Computed values

[HSE06] zinc-blende CdTe (F-43m), uniaxial ε_[111] = +2.4%, ε_⊥ = 0: theoretical E_g^dir = 1.156 eV; vs measured: unstrained CdTe (β, F-43m): band gap 1.44 eV (300 K)
[HSE06] cubic SrTiO3 (Pm-3m): theoretical E_g^dir = 3.611 eV; vs measured: smallest direct gap 3.75 eV (cubic perovskite)
[GW (G0W0 from PBE)] matlockite (ClFPb) (P4/nmm), biaxial ε_∥ = -3%, (100) plane: theoretical E_g^dir = 5.387 eV; vs measured: unstrained ClFPb (P4/nmm): band gap 5.2 eV (single crystal, reflection spectroscopy)
[HSE06@PBE] Zn2CdO3 (Cmc21), +3% biaxial strain in the (001) plane: theoretical E_g^dir = 1.838 eV
[rev-vdW-DF2] Ba₂O₆SnTi (P4/mmm), uniaxial ε_[001] = +2.4%, ε_⊥ = 0: theoretical E_g^dir = 2.669 eV
[PBEsol+D3(BJ)] MgCd5O6 (P31m): theoretical E_g^dir = 0.163 eV
[PBEsol] O₃W (Pm-3m), biaxial ε_∥ = +1%, (110) plane: theoretical E_g^dir = 1.547 eV; vs measured: unstrained O3W (P21/c): smallest direct gap 3.5 eV (direct optical gap, photoelectrochemical)
[PBE] BIn₂N₄Y (I4/mmm): theoretical E_g^dir = 0.295 eV